Computed values

crystal & symmetry & case & theory & remark & result & experiment \\
\hline
KLi2Al3AsP3 & Imm2 & - & r²SCAN+rVV10 & - & ΔE$_{f}$ -0.7 eV atom⁻¹ & - \\
Ti$_{7}$HfBa$_{8}$O$_{24}$ & I4mm & - & hybrid DFT (HSE06) & - & calculated E$_{gap}$ 3.4 eV & - \\
NbZrAcO$_{6}$ & P2$_{1}$/c & - & PBE0 & - & mean atomic volume 14 Å³ per atom & - \\
CsCl-type InPd & - & - & DFT (r2SCAN) & - & mean atomic volume 17 Å³ per atom & - \\
NdKF$_{4}$ & P$\bar{6}$ & - & hybrid DFT (HSE06) & 4f levels left out & calculated E$_{gap}$ 9.3 eV & - \\
WCu$_{3}$O$_{6}$ & Pa$\bar{3}$ & - & r²SCAN+U & - & mean atomic volume 12 Å³ per atom & volume = 11.75 Å³/atom (diffraction) \\
Sn$_{4}$InSb$_{5}$ & R3m & - & r²SCAN+rVV10 & - & ΔE$_{f}$ 0.0 eV atom⁻¹ & - \\
AgCuLi$_{4}$Sb$_{2}$ & I$\bar{4}$2d & - & r²SCAN+rVV10 & - & crystallographic density D$_{x}$ 5.54 g/cc; energy relative to competing phases 15 meV/atom; atomization energy per atom 2.90 eV atom⁻¹ & - \\
CuBe2BS4 & I-4 & carriers: electrons & full matrix elements in PBEsol, on HSE06's bands & - & μ$_{n}$ computed using full matrix elements 320 cm2/V·s & - \\
CoMn$_{3}$ThP$_{12}$ & R$\bar{3}$ & - & DFT (r2SCAN) & the magnetic order is undecided & magnetization M 0.1 μB per atom & - \\
GeS$_{2}$ & P2$_{1}$/c & - & HSE06+D3 & - & calculated direct band gap 3.59 eV; crystallographic density D$_{x}$ 3.26 g/cc & GeS2 (phase not stated): density = 2.94 g/cm³ (287 K) \\
ZrN & R$\bar{3}$m & - & DFT (r2SCAN) & - & rigidity modulus 162 GPa; E 403 GPa & ZrN (NaCl type, Fm-3m): shear modulus = 159 GPa; ZrN (fcc, Fm-3m): Young's modulus = 510 GPa \\